Calculated properties

When CsIO3 (R3m) is calculated with PBEsol, the cell volume per atom is 19.7 Å³ per atom. When CsIO3 (R3m) is measured, the volume is 20.37 Å³/atom (296 K, diffraction). We ran PET-OMat-S+D3(BJ) (machine-learned potential) on 3R-CuYO2 and found that its cell volume per atom is 15.2 Å³ per atom. We ran r²SCAN-L on cubic SnTi3O8 (P-43m) and found that its cell volume per atom is 9.8 Å³ per atom. When KGaS2 (I4/mcm) is calculated with HISS, the cell volume per atom is 23.2 Å³ per atom. When tetragonal AuAgCs3Cl2Br3 (I4mm) is calculated with LDA, the cell volume per atom is 33.4 Å³ per atom. When rhombohedral InAuPtCa (R3m) is calculated with AM05, the cell volume per atom is 21.4 Å³ per atom. When monoclinic Ni2Co3Fe (P2/m) is calculated with PBEsol, the cell volume per atom is 10.5 Å³ per atom. When NbReSSe3 (P3m1) is calculated with r²SCAN+D3(BJ), the cell volume per atom is 20.4 Å³ per atom. When KTlHfF6 (P312) is calculated with LDA, the cell volume per atom is 17.9 Å³ per atom. We ran PBEsol on PdAuIn2 (P4/mmm) and found that its cell volume per atom is 18.3 Å³ per atom. We ran PBEsol on hexagonal GaP (external pressure of 2 GPa) and found that its cell volume per atom is 19.6 Å³ per atom. Experiment gives GaP (F-43m) at ambient pressure a volume of 20.24 Å³/atom (diffraction). When rhombohedral InPd3Ca2 (R-3m) is calculated with r2SCAN, the cell volume per atom is 20.3 Å³ per atom.